Computed values

InAlO3 (P63/mmc), at 1.5 GPa by PBE+D3 => hole mass (harmonic mean over directions) 1.440 m_e
NiCu (Pm-3m) by DFT-LDA => mean Fermi velocity 2.063 10⁵ m/s, largest spin moment on one atom 0.000 μB
InGa2AlO6 (Cm) by DFT (PBEsol) => shortest distance from In to its first shell of neighbours 2.092 Å, longest distance from In to its first shell of neighbours 2.210 Å
Ag, at 7.5 gigapascals by DFT-LDA => density of states within about 0.2 eV of the Fermi level 0.263 states/eV per atom, mean Fermi velocity 14.17 10⁵ m/s, Drude plasma energy (mean over directions) 9.221 eV, resistivity times mean free path, ρλ (mean over directions) 8.316 10⁻¹⁶ Ω m² [lab value: Ag (Fm-3m) at ambient pressure: plasma energy = 9.2 eV (Drude fit with constant interband permittivity)]
YCo4B (P6/mmm) by DFT (PBEsol) => volume 11.8 Å³ per atom [lab value: volume = 12.54 Å³/atom (diffraction)]
TiSiO4 (F-43m), at 3 GPa by DFT (PBE) => mean electronic relative permittivity 2.566, long-wavelength refractive index (mean over directions) 1.602, birefringence (extraordinary less ordinary index) 0.000
Ga4AlNAs4 (I-4m2) by r2SCAN+D3(BJ) => mean electron mass 0.08 electron masses
Ge3Si3N8 (Pm), +1.6% biaxial strain in the (010) plane, other dimensions held by DFT-LDA => hole mass (harmonic mean over directions) 1.561 m_e
HfSiO4 (I-4m2) by PBE0@PBE => calculated band gap 6.60 eV [lab value: HfSiO4 (amorphous): band gap = 6.0 eV]
PtNiCu2 (C2/m), at 3 gigapascals by EAM (force field) => lowest optical phonon at the zone centre (negative if imaginary) 101.4 cm⁻¹
MoSn2 (P6_222), under biaxial strain of -1.6% in the (0001) plane by SevenNet-l3i5 (machine-learned potential) => lowest optical phonon at the zone centre (negative if imaginary) -79.96 cm⁻¹
Sb4Bi3Br3 (C2/m), cell parameters taken from Sb4Bi3Cl3 by DFT (PBEsol) => density of states within about 0.2 eV of the Fermi level 0.416 states/eV per atom